Computed values

Within HSE06, Sr5N2Se2 [#12] (6 GPa) is found to have an average volume per atom of 23.8 Å3/atom.
Within PET-OMat-S (machine-learned potential), Cd3Be2Se2Te3 [#160] is found to have a C44 of 17.52 GPa, a ν_VRH of 0.331, an isotropic aggregate VP of 3.557 km s⁻¹, a shear sound speed (polycrystalline) of 1.789 km s⁻¹ and a Debye temperature ΘD from the average sound velocity of 196.2 K.
Cu2Sc2Ba3O5S2 [#139] (-0.5% (110) biaxial strain) was studied in r2SCAN, where its length of lattice vector a equals 4.142 Å, its length of lattice vector c equals 27.06 Å, its ρ equals 5.532 g/cc, its mean distance to the closest neighbouring atom equals 2.309 Å, its minimum first-shell distance around Ba equals 2.682 Å and its maximum first-shell bond length around barium equals 3.070 Å. When unstrained Cu2Sc2Ba3O5S2 (I4/mmm) is measured, a = 4.146 Å (powder XRD).
thulium oxide selenide [#164] was studied in PBEsol+SOC, where its electronic density of states near the Fermi level (within about 0.2 eV) equals 2.873 states/eV per atom, its maximum spin magnetic moment on a single atom equals 1.535 Bohr magnetons and its maximum magnitude of the site-projected orbital moment equals 2.560 Bohr magnetons.
Ag2Fe2TiSe6 [P-31m] was studied in PBEsol+DMFT, where its maximum dynamically screened moment of a d shell in the paramagnetic state equals 0.770 Bohr magnetons, its max. instantaneous d moment equals 1.730 Bohr magnetons and its quasiparticle mass renormalisation equals 1.857.
Within HSE06, Zn6RuFe [#63] is found to have a computed band gap of 0.00 eV.
Within HSE06, TiK2PoO6 [#225] is found to have an E_f of -1.74 eV/atom.
NaF2H [#166] was studied in SevenNet-0 (machine-learned potential), where its average volume per atom equals 12.3 Å3/atom. In experiments on it, the volume is 11.98 Å³/atom (diffraction).
Zr6Ge2N [P-31m] (+1% biaxial strain in the (11-20) plane) was studied in HISS, where its electronic density of states near the Fermi level (within about 0.2 eV) equals 0.558 states/eV per atom, its E_strained − E_unstrained equals 1.505 meV/atom and its average of the two in-plane principal stresses (tension taken as positive) equals 1.378 GPa.
Within PBEsol, CoGdGe3 [#31] is found to have an incompressibility of 103 GPa.
Within DSH, AgHgSI [Pmma] (+2.4% biaxial strain in the (001) plane, other dimensions held) is found to have a computed minimum vertical band gap of 2.759 eV.
HgTiMg2 [#123] was studied in r2SCAN, where its computed band gap equals 0.00 eV.
Within HSE06, scheelite lutetium vanadate (under uniaxial strain of +0.8% in the [100] direction) is found to have a computed band gap of 4.10 eV. In the lab, unstrained LuVO4 (I41/amd) shows a band gap of 3.79 eV (normal-incidence reflectance maximum).
Rb2PbCd2Se4 [C2/m] (at 6 GPa) was studied in TASK, where its median optical transition energy equals 6.056 eV.
Within PBEsol, Ba4N2S [#227] (remark: doubtful: the cell is unstable against strain in DFT) is found to have a C11 of 36.38 GPa, a C12 of 44.32 GPa and a C44 of 14.64 GPa.
Within PET-OMat-S+D3(BJ) (machine-learned potential), Ga4AlInN6 [R3] is found to have a Voigt–Reuss–Hill shear modulus of 99.83 GPa, a Young's modulus (Voigt–Reuss–Hill average) of 250.2 GPa, a C11 of 316.0 GPa, a C12 of 113.8 GPa, a C13 of 82.08 GPa and a C33 of 334.5 GPa.